formula & symmetry & theory & calculated VBM–CBM gap [eV] & observed \\
\hline
SnSSe & P2/m, No. 10 & HSE06@PBE & 1.33 & SnSSe (alloy, P-3m1): band gap = 1.59 eV (nanostructure, diffuse reflectance) \\